Y8Rh7 (Pm-3m)
functional: DFT (r2SCAN)
computed band gap: 0.0 eV

GaGe₂AsTe₆ (R3, no. 146)
functional: r2SCAN+rVV10
energy of formation: -0.1 eV per atom

Be₅Ni₃ (Im-3m, no. 229), spin-orbit: if heavy
functional: r2SCAN with the coupling to phonons
Sommerfeld coefficient γ in r2SCAN, with any correction for spin-orbit coupling: 9.95 mJ/(mol K²)

Al₃V₈B₁₁O₃₃ (R32, no. 155), temperature: 300
functional: Boltzmann equation in r2SCAN
mean width of the phonons, as a share of their frequency, at 300 K by the Boltzmann equation in r2SCAN: 0.80 %
share of the lattice thermal conductivity that is tunnelling between modes at 300 K by the Boltzmann equation in r2SCAN: 7.28 %

Rb2MgBr4 (I4/mmm), start: r²SCAN
functional: GW (G₀W₀@r2SCAN)
computed band gap: 6.8 eV

Zn₂Y₃Ca₂N₅ (I4/mmm, no. 139)
functional: DFT (r2SCAN)
net moment: 0.0 μB per atom

chromium diboride (CrB₂) (P6₃/mmc, no. 194), (10-11) face
functional: DFT (r2SCAN)
surface energy: 3.0 J/m²

Nb3Bi2 (R-3m), (0001) surface
functional: DFT (r2SCAN)
work function: 4.4 eV

W₃Mg₂O₈ (P6₃mc, no. 186), temperature: 300, mass of: W, mass: 27.0
functional: Boltzmann equation in r2SCAN, with W's mass set to 27
mean lattice thermal conductivity at 300 K by the Boltzmann equation in r2SCAN, with one element's mass changed: 25.35 W/(m K)
lattice thermal conductivity in its best direction at 300 K by the Boltzmann equation in r2SCAN, with one element's mass changed: 30.33 W/(m K)
lattice thermal conductivity in its worst direction at 300 K by the Boltzmann equation in r2SCAN, with one element's mass changed: 15.41 W/(m K)
ratio of the best direction's lattice thermal conductivity to the worst's at 300 K by the Boltzmann equation in r2SCAN, with one element's mass changed: 1.97
mean lattice thermal conductivity with one isotope of each element at 300 K by the Boltzmann equation in r2SCAN, with one element's mass changed: 25.82 W/(m K)
mean width of the phonons, as a share of their frequency, at 300 K by the Boltzmann equation in r2SCAN, with one element's mass changed: 0.62 %

indium(III) oxide (In₂O₃) (C2/m, no. 12)
functional: hybrid DFT (HSE06)
computed least direct gap: 2.60 eV
computed band gap with spin-orbit coupling: 2.52 eV
measured: In2O3 (cubic bixbyite, Ia-3): band gap 2.7 eV (single crystal, photoemission)

Heusler SnNi₂Li, (331) face, ISPIN = 1
functional: DFT (r2SCAN)
work function: 3.8 eV

Be4GeSi (Cmmm), (021) surface
functional: DFT (r2SCAN)
surface energy: 0.2 J/m²

Be₄CuO₅ (P4₂/mmc, no. 131)
functional: r2SCAN+U
net moment: 0.0 μB per atom

Be3TiO5 (P21)
functional: DFT (r2SCAN)
volume: 8 Å³ per atom

BeSiSe₃ (Cm, no. 8), bands: hse06, direction: fastest, kelvin: 300, field: 100, length: 50
functional: ensemble Monte Carlo (on r2SCAN's valleys corrected by HSE06)
remark: with couplings borrowed from higher states
drift velocity of electrons at 100 kV/cm: 1.62 10⁷ cm/s
mean energy of electrons at 100 kV/cm: 0.080 eV
mean velocity of electrons over their first 50 nm at 100 kV/cm: 1.56 10⁷ cm/s
electron mobility along the field by Monte Carlo: 340 cm²/(V s)

Pd₂LiTe (Fm-3m, no. 225)
functional: DFT (r2SCAN)
density: 8.78 g/cm³
energy above competing phases: 86 meV/atom
cohesive energy: 3.52 eV/atom
states at Fermi level: 0.37 per eV per atom